Calculated properties

Crystal  Symmetry  System  Theory  Remark  Result  expt.
CdTe  -  -  r2SCAN  -  net magnetic moment μ 0.0 μB/atom  -
Sr2GaSbO6  I4/m  -  r2SCANh  without LO-TO splitting  top zone-centre optical mode 808 1/cm  -
LaLu3S6  P21/m  (10-3) surface  r2SCAN  -  surface formation energy 0.8 J/m^2  -
pyrochlore Bi2Sn2O7  -  -  r2SCANh  -  ΔEf -1.6 eV/atom  -
YCu3O4  Pm-3n  -  r2SCAN  -  ΔEf -1.6 eV/atom  -
CaAg2O4  I41/a  -  r2SCAN+rVV10  -  K0 117 GPa  -
ScNiIrSi3  I4/mmm  -  r2SCAN  -  net magnetic moment μ 0.0 μB/atom  -
CaTi3O7  Pnma  -  r2SCAN+rVV10  -  maximum Brillouin figure of merit n⁷p²/(ρv) 881.3 10⁻⁹ m² s/kg; pressure dependence of the mean index of refraction d⟨n⟩/dP 47.84 10⁻³ per GPa; maximum stress-optic coefficient 21.8 per TPa  -
PbUO4  Pbcm  -  r2SCAN  -  volume 15 A^3/atom  -
NbAu3  P4/mmm  (103) surface  r2SCAN+rVV10  -  electron work function 4.8 eV  -
Sr2Pt6Zn3  R-3c  -  r2SCAN  -  K0 124 GPa  -
Cd4BeTe5  I-4  -  MPB, on r2SCAN+rVV10 with the gap of HSE06  -  smallest distance between the centers of two waveguides for 633 nm light 544 nm  -
TlCuMnS2  I-4m2  -  HSE06  -  calculated smallest direct gap 2.14 eV  -
Li2EuGeSe4  I-42m  temperature: 300  Boltzmann equation in the hybrid HSE06  without scattering by spins  mean phonon thermal conductivity at room temperature from Boltzmann transport with the HSE06 hybrid functional 1.71 W m-1 K-1; phonon thermal conductivity κph in the direction where it is lowest, from the Boltzmann equation with HSE06 at room temperature 1.41 W m-1 K-1; ratio of maximum to minimum directional lattice thermal conductivity at room temperature from the Boltzmann transport equation with HSE06 1.32  -
SrMgCrF7  P21/c  -  r2SCAN+U  the magnetic order is undecided  maximum atomic magnetic moment μ_max 2.39 Bohr magnetons; spontaneous magnetization 0.29 T; E(lowest non-FM order) − E(FM) 0.0 meV per magnetic atom  -
Tb7MnI12  R-3  (11-20) surface  r2SCAN  4f levels left out  ionization potential 4.1 eV  -
spinel ZnGa2O4  Fd-3m  -  r2SCAN0  -  static dielectric constant κ 10  static permittivity 11.3 (single crystal, capacitance)
full-Heusler Fe2TiSi  -  -  r2SCAN+rVV10  -  density 6.97 g/cm³; signed distance to the hull of all other phases (positive above) -50 meV/atom; E_coh per atom 5.45 eV/atom  -
LaYTe3  Cmcm  -  HSE06  -  calculated energy gap 0.6 eV  -
irarsite (IrAsS)  P213  -  a photodiode's simulation (drift-diffusion, with HSE06's gap and AMSET on r2SCAN's bands)  for evenly absorbed light, since the calculation absorbs none  photodiode cut-off frequency 8.67 GHz; saturation photocurrent per unit area 2641.2 A/cm²  -
Ti4GeN2  Cmcm  -  r2SCAN with the coupling to phonons  -  linear specific heat coefficient at the r2SCAN level 9.49 mJ/(mol K²)  -
Li3Sc5S8  R-3m  -  r2SCAN  -  λ⟨ω²⟩ (r2SCAN) 182 meV²; α²F-weighted log-average phonon energy from r2SCAN 25.2 meV; depairing critical current density in the clean limit 0.00 MA/cm²  -
Cu2ZnGeTe4  I-42m  -  PBEsol  -  density 6.05 g/cm³; signed distance to the hull of all other phases (positive above) 18 meV/atom; Fermi-level density of states 0.08 per eV per atom  density 6.067 g/cm³ (stannite, 300 K, X-ray)
V6AlGe  P4/mmm  -  r2SCAN  -  K0 156 GPa  -
HfSeS  P21/m  temperature: 300  Boltzmann equation in r2SCAN+rVV10  -  direction-averaged lattice contribution to the thermal conductivity at room temperature from Boltzmann transport theory at the r2SCAN level 9.20 W m-1 K-1; smallest principal value of the lattice thermal conductivity tensor at room temperature from r²SCAN with van der Waals interactions 1.94 W m-1 K-1; highest-to-lowest directional ratio of lattice thermal conductivity κl at room temperature obtained by solving the BTE with r2SCAN force constants 6.84; average frequency-normalised phonon broadening at room temperature from r2SCAN including dispersion interactions 3.3 %; fraction of the phonon thermal conductivity carried by interband tunneling at room temperature (r2SCAN BTE) 0.93 %  -
CuHgMn2O6  C2/m  -  HSE06  without scattering by spins  BTE-calculated a-axis lattice thermal conductivity κL at room temperature at the HSE06 level 17.28 W m-1 K-1; b-axis lattice thermal conductivity at room temperature (HSE06, phonon BTE) 47.47 W m-1 K-1; c-axis κl at room temperature obtained by solving the BTE at the HSE06 level 9.27 W m-1 K-1; κL,avg (300 K, isotopically pure, BTE, HSE06) 26.76 W m-1 K-1; lattice thermal conductivity along the most conductive direction at room temperature from the Boltzmann transport equation with HSE06 47.47 W m-1 K-1  -
PrPtAl  P-62m  -  r2SCAN  -  ΔEf -1.1 eV/atom  -
La3NiAu3  R-3  (4-3-11) surface, no spin  r2SCAN+rVV10  -  surface formation energy 1.0 J/m^2  -
Ti3Os2Zn  P4/mmm  -  r2SCAN  -  K0 203 GPa  -
Ca2LaTaO6  Pc  -  r2SCANh  -  high-frequency dielectric constant ε∞ 3.93; lowest zone-center optical phonon frequency 72 1/cm; highest Γ-point phonon frequency including LO–TO splitting 767 1/cm  -
MnGe2O6  P42/mnm  -  HSE06  -  frequency of the highest optical mode at Γ calculated with the HSE06 hybrid functional, neglecting LO–TO splitting 846 1/cm; HSE06 IIR of the most intense line 3213 km/mol per formula unit; total IR intensity per unit volume (HSE06) 115.75 km/mol per Å³; HSE06 intensity of the strongest IR band as a share of the total IR intensity 33 %; wavenumber of the most intense infrared band calculated with HSE06 524 1/cm  -
CuSbAs2  Pmn21  -  phonons alone in r2SCAN, at 300 K  -  electron mean free path λ at room temperature (r2SCAN) 33.4 nm  -